| formula | space group | system | functional | result | observed |
|---|---|---|---|---|---|
| 4H-NbSe2 | P-6m2 | Zn substituting for Nb (site 2 of 3), 1 in 12 | BEEF-vdW | density of states within about 0.4 eV of the Fermi level 0.757 states/eV per atom | - |
| ZrTi₅C₆ | P3̄m1, No. 164 | neutral missing carbon atom (site 2 of 3), 48-site supercell | DFT-HSE06 | density of states within about 0.4 eV of the Fermi level 0.137 states/eV per atom | - |
| MgLa₂FeO₆ | R3̄, No. 148 | neutral missing oxygen atom, 40-site supercell | DFT-PBEsol | density of states within about 0.4 eV of the Fermi level 0.392 states/eV per atom; spin polarisation near the Fermi level -99.45 %; net spin moment of the cell 8 μB; largest spin moment on one atom 2.365 μB | - |
| Sc₆S₅ | C2/m, No. 12 | neutral sulfur interstitial, 33-site supercell | DFT-PBEsol | density of states within about 0.4 eV of the Fermi level 0.501 states/eV per atom | - |
| Cu₂Cr₃SbSe₈ | R3̄m, No. 166 | neutral missing selenium atom (next to 2 Cr, 1 Cu and 1 Sb), 28-site supercell | DFT-r2SCAN | density of states within about 0.4 eV of the Fermi level 0.263 states/eV per atom; spin polarisation near the Fermi level 30.06 %; net spin moment of the cell 17.08 μB; largest spin moment on one atom 3.112 μB | - |
| Heusler ScNi₂In | - | lutetium replacing scandium, 1 of 8 replaced | optB88-vdW | density of states within about 0.4 eV of the Fermi level 0.674 states/eV per atom | - |
| Sn2Si2CGe3 | Cmm2 | P substituting for C (next to 4 Sn), 25% P | rMS-RPBEl | density of states within about 0.4 eV of the Fermi level 0.100 states/eV per atom | - |
| In3Se2S2 | R3m | - | SG4 | density of states within about 0.4 eV of the Fermi level 0.329 states/eV per atom | - |
| CaZnAl | C2/m, No. 12 | - | DFT-r2SCAN | density of states within about 0.4 eV of the Fermi level 0.429 states/eV per atom | - |
| KCo₂Se₂ | I4/mmm, No. 139 | - | DFT (LDA) | density of states within about 0.4 eV of the Fermi level 0.932 states/eV per atom; spin polarisation near the Fermi level 18.30 %; largest spin moment on one atom 0.683 μB | ordered moment = 0.72 μB (single crystal, for Co, SQUID-VSM magnetisation) |
| V₃Al | Pm3̄n, No. 223 | - | DFT (LDA) | density of states within about 0.4 eV of the Fermi level 1.531 states/eV per atom | - |
| Fe₃Co₂Pt₃Ni₄ | Pm, No. 6 | - | WC | density of states within about 0.4 eV of the Fermi level 0.821 states/eV per atom; spin polarisation near the Fermi level -45.95 %; largest spin moment on one atom 2.883 μB | - |
| Y₈SbTe₄Se₃ | R3̄m, No. 166 | neutral missing selenium atom, 32-site supercell | rev-vdW-DF2 | density of states within about 0.4 eV of the Fermi level 0.534 states/eV per atom | - |
| Zr₄Ni₇Ge₆ | Im3̄m, No. 229 | - | DFT-HSE06 | density of states within about 0.4 eV of the Fermi level 0.618 states/eV per atom | - |
| Sc5SiTe4 | I4/m | Ge substituting for Si, 1 in 4 | DFT-PBEsol | density of states within about 0.4 eV of the Fermi level 0.552 states/eV per atom | - |
| SrMg₆Ga₂ | P4/mmm, No. 123 | aluminum replacing magnesium (site 1 of 3), 1 of 24 replaced | DFT-PBEsol | density of states within about 0.4 eV of the Fermi level 0.398 states/eV per atom | - |